Simulation summary

| Formula | Symmetry | System | Functional | Volume [Å³ per atom] | measured |
|---|---|---|---|---|---|
| Al6Co4NbTa | I4/mmm | - | BEEF-vdW | 13 | - |
| CdZr3N4 | I4/mmm | - | r²SCAN | 12 | - |
| Cd4SSe2Te | R3m | -2% biaxial strain in the (10-10) plane | r²SCAN | 29 | - |
| silicon disulfide (SiS2) | Cc | - | optB88-vdW | 23 | SiS2 (I-42d): volume 21.34 Å³/atom (diffraction) |
| Co2FeRuSc2Zr2 | I4mm | +1.2% biaxial strain in the (001) plane | r²SCAN | 16 | - |
| hcp platinum | - | - | PET-OMAD-S (machine-learned potential) | 15 | Pt (Fm-3m): volume 15.09 Å³/atom (diffraction) |
| GaRuSr2 | R3m | at 1.5 GPa | HSE06 | 31 | - |
| 15R-zinc sulphide | - | -4.5% uniaxial strain along [1-100] | Stillinger-Weber (force field) | 20 | unstrained ZnS (15-layer polytype, R3m): volume 19.85 Å³/atom (diffraction) |
| ClFSn | P4/nmm | - | HSE06 | 20 | ClFSn (Pnma): volume 22.59 Å³/atom (diffraction) |
| VMo2 | I4/mmm | - | PBEsol | 14 | - |
| K4SeS3 | P3m1 | - | AM05 | 32 | - |
| Hg5S3Te2 | I-4m2 | - | Stillinger-Weber (force field) | 28 | - |